Computed values

Task: estimate the PET-MAD-S 1.6 (machine-learned potential) result for tetragonal PbTiO3 in #99 ((100)-plane biaxial strain: +2.4%).
Answer: mean atomic volume 13.5 Å3/atom
In experiments on unstrained PbTiO3 (P4mm), the volume is 12.68 Å³/atom (298 K, diffraction).